Computed values

Within GGA-PBEsol, the (010) surface plane of Pd1 Pt1 Se4 (space group P2₁/c, No. 14) (5.9 Å thick) is found to have a γ_surf of 0.38 J/m2.
Within GGA-PBE, the (110) surface plane of lithium cobalt oxide (space group P4/mmm, No. 123) (4.2 Å thick) is found to have an electronic DOS in a window of about ±0.2 eV centered on the Fermi energy of 0.563 states/eV per atom, an electron spin polarization in an energy window around EF of -47.73 % and a maximum local spin moment of 2.230 μ_B.
The (100) surface plane of K1 Ni2 Se2 (space group I4/mmm, No. 139) (7.7 Å thick) was studied in GGA-PBEsol, where its γ_surf equals 0.43 J/m2.
Within HSE, a (110) slab of aluminum antimonide (≈8 Å thick, Sb → Bi substitution at the outermost Sb sites) (remark: doubtful: this k-mesh is coarse for a metal) is found to have a WF of 4.64 eV.
Within GGA-PBEsol, ordered In₀.₅Al₁.₅O₃ (space group Cm, No. 8) is found to have an atomic volume of 10.6 A^3/atom.
Within PBE+rVV10L, a two-dimensional structure of As1 Ga1 P2 Se6 (space group R3, No. 146) (layer number N = 1) (remark: doubtful: it includes the strain energy of another functional's geometry) is found to have an enthalpy of formation of -0.04 eV/atom.
Within GGA-PBEsol, the (001) surface of MnP-type PdGe (space group Pnma) (6.3 Å film) (remark: doubtful: it includes the strain energy of another functional's geometry) is found to have a γ_surf of 1.36 J/m2.
Within PBE+D3(BJ), the neutral point defect V_S (site 1 of 6) in In1 S6 Sb3 (space group Cm, No. 8) (30-atom simulation cell, with respect to the elemental phases) is found to have a defect formation energy of 1.50 eV.
Al1 Ru1 (space group R3̄m, No. 166) was studied in LAK, where its electronic DOS in a window of about ±0.4 eV centered on the Fermi energy equals 0.710 states/eV per atom.
Within GGA-PBE, Ga1 La3 (space group Pm3̄m, No. 221) is found to have an atomic volume of 30.4 A^3/atom.
A two-dimensional structure of ordered MoSe₀.₅S₁.₅ was studied in PBE+rVV10L, where its computed maximum bandgap in the neighbourhood of the Fermi energy equals 1.738 eV and its computed energy gap between occupied and unoccupied states equals 1.738 eV.
A two-dimensional structure of Mo1 S6 W2 (space group Cm, No. 8) (layer count 2) was studied in PBE+D3(BJ), where its cleavage energy equals 0.56 J/m2.
Within SevenNet-0 (machine-learned potential), La1 Y1 (space group P6̄m2, No. 187) is found to have an elastic constant C44 of 5.37 GPa.
The (101̄0) surface plane of wurtzite magnesium oxide (space group P6₃mc, No. 186) (5.7 Å thick) was studied in r²SCAN, where its VBM depth below vacuum equals 5.81 eV. Measurements on MgO (Fm-3m) find an ionisation energy of 6.7 eV (MIES).
The (100) surface plane of In1 N3 Sc1 Y1 (space group C2/m, No. 12) (14.7 Å thick) was studied in r²SCAN, where its VBM depth below vacuum equals 3.18 eV.
The (001) surface plane of wolframite-type magnesium tungstate (9.9 Å thick) was studied in r²SCAN, where its computed lowest direct bandgap equals 3.735 eV. When MgWO4 (P2/c) is measured, the optical gap is 4.17 eV (at an unstated temperature, by ultraviolet–visible spectroscopy, on a sample made by solid-state reaction).
Al6 As1 P3 Sb2 (space group C2, No. 5) was studied in GGA-PBEsol, where its average distance between As and its 4 nearest neighbours equals 2.475 Å and its average distance between P and its 4 nearest neighbours equals 2.406 Å.
The neutral point defect V_As (site 4 of 5) in Al2 As5 In4 Sb1 (space group Cm, No. 8) (36 atoms per supercell) was studied in revPBE, where its computed maximum bandgap in the neighbourhood of the Fermi energy equals 0.451 eV and its computed energy gap between occupied and unoccupied states equals 0.000 eV.
The (112̄0) surface plane of As2 Be1 Ge1 (space group R3m, No. 160) (3.8 Å thick) was studied in LDA, where its VBM depth below vacuum equals 5.46 eV.
cubic perovskite potassium magnesium hydride was studied in GGA-PBEsol, where its unit-cell parameter a equals 3.969 Å. In the lab, KMgH3 (Pm-3m) shows a = 4.01 Å (20 K, low-temperature X-ray powder diffraction).
A neutral O interstitial in Os (space group P63/mmc) (36-atom cell) was studied in LAK (remark: doubtful), where its electronic DOS in a window of about ±0.4 eV centered on the Fermi energy equals 0.504 states/eV per atom.
Within GGA-PBE, the (0001) surface plane of C40 tantalum disilicide (space group P6₂22, No. 180) (8.8 Å thick) is found to have a γ_surf of 2.34 J/m2.
SnSSe (space group P3m1) was studied in PET-OMat-S+D3(BJ) (machine-learned potential), where its atomic volume equals 24.1 A^3/atom.
A two-dimensional structure of Pb3 S2 Se2 Sn1 was studied in SCAN (remark: doubtful), where its VBM depth below vacuum equals 4.60 eV.